Computed values

## IrCoAl2 in P21
PBEsol results
density of states N(E) averaged over approximately EF ± 0.2 eV: 0.625 states/eV per atom

## ScBN₂ in P6̄m2
LDA results
density of states N(E) averaged over approximately EF ± 0.2 eV: 0.442 states/eV per atom
Fermi velocity averaged over the Fermi surface: 1.793 10⁵ m/s

## AuGaSn in I4mm
PBEsol results
density: 10.62 g/cm3
mean nearest-neighbour (NN) spacing: 2.853 Å
cell parameter a: 3.199 Å
c: 11.78 Å
mean bond length between the Au site and its 12 nearest neighbours: 3.003 Å

## cubic BaTiO₃, -0.8% equibiaxial strain in (001)
PET-MAD-S 1.6 (machine-learned potential) results
remark: without LO-TO splitting
highest Γ-point phonon frequency: 468 1/cm
expt.: unstrained BaTiO3 (P4mm): highest zone-centre phonon 515 cm⁻¹ (single crystal, Raman)

## Hf₂NbN₃ in I4/mmm, uniaxial strain ∥ [001]: -1.2%
r²SCAN results
mean transverse strain ε_trans: 0.191 %

## Ge7C in Pmn21
PET-OMAD-S (machine-learned potential) results
remark: without LO-TO splitting
highest Γ-point phonon frequency: 545 1/cm

## Li2TaNbO6 in C2/m
PBEsol results
computed band gap Eg: 3.71 eV

## Sr₂CoVO₆ in P4/mmm, under 4 GPa
PBE results
remark: doubtful
maximum spin magnetic moment on a single atom: 1.481 μB